DFT results

Q: What does PET-OMat-S (machine-learned potential) give for NbPt2Al3 in Pmc21?
A: The lowest zone-center optical phonon frequency (negative if imaginary) is 20.38 cm⁻¹.

Q: What does DFT-r2SCAN give for tetragonal CaGa2Se4 (calcium selenogallate) in I-4, #82?
A: The mh* (harmonic average over directions) is 1.083 mₑ.

Task: estimate the rSCAN result for tetragonal NaYBi in I4/mmm, #139 (-4.5% isotropic strain within the (001) plane).
Answer: theoretical bandgap energy 0.00 eV

Q: What does WC give for a sheet of InSe (indium monoselenide)?
A: The ionisation energy is 5.97 eV.

Q: What does HSE06@PBE give for tetragonal TaNbO5 in I4mm, #107?
A: The theoretical Eg (direct) is 3.176 eV.

Task: estimate the AM05 result for rhombohedral TaWMoP3 in R3, #146.
Answer: near-Fermi-level density of states (DOS, window half-width ≈ 0.2 eV) 0.499 states/eV per atom

Task: estimate the DFT-PBE result for orthorhombic IrNiGe2 in Pmn21, #31.
Answer: lattice parameter a 3.629 angstrom, lattice constant b 5.388 angstrom, unit-cell parameter c 6.146 angstrom, crystal density 10.95 g/cm3, ⟨dNN⟩ 2.430 angstrom and d_min(Ir–first shell) 2.431 angstrom

Experiment gives In0.75Al0.25P (alloy, P63mc) a band gap of 2.05 eV (nanostructure, 300 K, cathodoluminescence).
Q: What does DFT-PBEsol give for orthorhombic ordered In0.75Al0.25P in Pmm2, #25 (at the lattice parameters of In3AlAs4)?
A: The theoretical bandgap energy is 0.48 eV.

Task: estimate the DFT-PBEsol result for triclinic ordered Si0.75Ge0.25O2 in P1, #1.
Answer: volume 17.6 Å^3/atom

Task: estimate the DFT-PBEsol result for trigonal ordered Ge0.5Si0.5C in P3m1, #156.
Answer: mh* (harmonic average over directions) 0.536 mₑ, Voigt–Reuss–Hill shear modulus 168.2 GPa, Young's modulus (Voigt–Reuss–Hill average) 395.8 GPa, C11 450.8 GPa and C12 104.9 GPa

Q: What does MS2 give for cubic strontium stannate (P = 10 GPa)?
A: The electron band mass is 0.24 mₑ.

Task: estimate the rSCAN result for monoclinic ZrSi3O8 in Pm, #6.
Answer: theoretical Eg (direct) 4.525 eV